* monoclinic ordered CoNiSi0.5Ge1.5 [Pm, No. 6], 1/1 SL: r2SCAN volume 12.7 Å^3/atom
* alpha-BeCl2 [Ibam]: PBE+D3(BJ) volume 22.1 Å^3/atom [measured: volume 22.58 Å³/atom (diffraction)]
* eta-AuSn4 [Ccce]: PBE volume 26.4 Å^3/atom [measured: AuSn4 (Aea2): volume 24.84 Å³/atom (diffraction)]
* tetragonal ordered Al0.5Ga0.5P [P-4m2, No. 115], 4/4 SL: GFN1-xTB (tight binding) volume 22.0 Å^3/atom
* hexagonal TaNb5N6 [P-62m, No. 189]: PBEsol volume 10.4 Å^3/atom
* tetragonal TaP2 [I4/mmm, No. 139]: PET-OMAD-S (machine-learned potential) volume 14.0 Å^3/atom
* Cu2InGaO4 [P-6m2], 2 + 2 superlattice: LDA volume 12.1 Å^3/atom
* monoclinic ZrTi2PdSi4 [Pm, No. 6]: PET-OMat-S (machine-learned potential) volume 15.7 Å^3/atom
* tetragonal TiAl [P4/nmm, No. 129], 2/2 SL: PBEsol volume 16.1 Å^3/atom
* rhombohedral K2SeBr3Cl3 [R3m, No. 160], 1/1 SL: r2SCAN volume 29.6 Å^3/atom
* Pt [Fm-3m]: PBE volume 15.6 Å^3/atom [measured: volume 15.08 Å³/atom (diffraction)]
* InAl3As2P2 [Pmm2], 2 + 2 superlattice: r2SCAN volume 22.9 Å^3/atom
* orthorhombic Zr2HfTaGe4 [Pmmm, No. 47], 1/1 SL: PET-MAD-S 1.6 (machine-learned potential) volume 18.2 Å^3/atom
* hexagonal TiMoN2 [P-6m2, No. 187]: LDA volume 9.4 Å^3/atom
* rhombohedral Nb2CO [R-3m, No. 166]: MACE-MPA-0 (machine-learned potential) volume 11.6 Å^3/atom
* triclinic NiPtPd2Si4 [P-1, No. 2], 2/2 SL: PBE volume 14.5 Å^3/atom